Computed values

Formula, Symmetry, Case, Method, Remark, Calculated band gap [eV], experiment
2H-SiC, P63mc, +1% biaxial strain in the (0001) plane, DFT (PBE), -, 2.42, "unstrained SiC (2H, P63mc): band gap = 3.2 eV"
tetragonal CuInSe2 (copper indium selenide), P-4m2, -1% (001) biaxial strain, hybrid DFT (HSE06), "doubtful: the pseudopotential, basis or grid may have caused an error", 0.00, "CuInSe2 (phase not stated): band gap = 1.04 eV (direct, p-type)"
orthorhombic Al3As2InP2, Pmm2, "uniaxial strain ∥ [100]: +1.6%, transverse dimensions constant", DFT (r2SCAN), -, 1.59, -
monoclinic Li2NbO6Ta, C2, uniaxial strain ε = +0.5% along [010], HSE06@PBE, -, 5.77, -
trigonal CCdSeZr, P3m1, -, DFT-LDA, -, 0.85, -
orthorhombic Pb2SSe, Pmm2, -, DFT (PBE), -, 0.48, "PbS0.5Se0.5 (alloy, Fm-3m): band gap = 0.33 eV (300 K)"
cubic Co2Nb, Fd-3m, in the NbRu2 lattice, DFT (PBE), -, 0.00, "unstrained Co2Nb (MgCu2 type, Fd-3m): band gap = 0 eV (a metal, no gap)"
cubic HfO2, Fm-3m, -, HSE06@PBE, -, 5.64, HfO2 (phase not stated): band gap = 5.65 eV (300 K)